DFT results

- (110) Y2Sc2InN5 surface (space group I4mm), thickness t = 4.7 Å: PBEsol theoretical bandgap 0.64 eV
- ordered Hf0.125Zr0.125Ti0.75Si (space group Cmmm): WC theoretical bandgap 0.00 eV
- ordered SnS1.5Se0.5 (space group Cm), atomically thin sheet, 2L: PBE+D3(BJ) theoretical bandgap 1.00 eV
- K2TiF6 (space group P-3m1): HSEsol theoretical bandgap 7.09 eV
- (110) tetragonal SiS2 surface (space group I-42d), thickness t = 12.0 Å: HSE06@PBE theoretical bandgap 3.59 eV
- (110) TiN surface, thickness t = 6.0 Å: PBE theoretical bandgap 0.00 eV [expt.: bulk TiN (rock-salt (B1), Fm-3m): band gap 0 eV (a metal, no gap)]
- ordered Hg0.5Zn0.5Se (space group P63mc): HSE06 theoretical bandgap 0.84 eV
- (110) CaLaCd2 surface (space group Fm-3m), thickness t = 8.1 Å: PBEsol theoretical bandgap 0.00 eV
- (10-10) InN surface, thickness t = 6.1 Å: HSEsol theoretical bandgap 1.32 eV [expt.: bulk InN (P63mc): band gap 0.68 eV (300 K, direct)]
- ordered Mg0.5Zn0.5O (space group P3m1): HSE06@PBE theoretical bandgap 3.60 eV [expt.: Mg0.5Zn0.5O (alloy): band gap 4.5 eV (film)]
- Sn2GeSi21 (space group Cmm2): LDA (remark: doubtful: the k-points may have missed a band edge, or a crossing of bands) theoretical bandgap 0.16 eV
- WGeSi (space group I4mm): PBEsol theoretical bandgap 0.00 eV
- AlAs, slab model of the (10-10) surface, ca. 14 Å thick, outermost arsenic exchanged for phosphorus: LDA theoretical bandgap 1.48 eV
- NiAl (space group R-3m): rSCAN theoretical bandgap 0.00 eV [expt.: NiAl (CsCl structure, Pm-3m): band gap 0 eV (metallic, no gap)]
- (010) Ag2GeS3 surface (space group Cmc21), thickness t = 7.0 Å: HSE06@PBE theoretical bandgap 2.37 eV [expt.: bulk Ag2GeS3 (Cmc21): band gap 1.98 eV (optical absorption edge)]
- WP, (100) film, about 9 Å thick, with Sb for the outermost P: r2SCAN theoretical bandgap 0.00 eV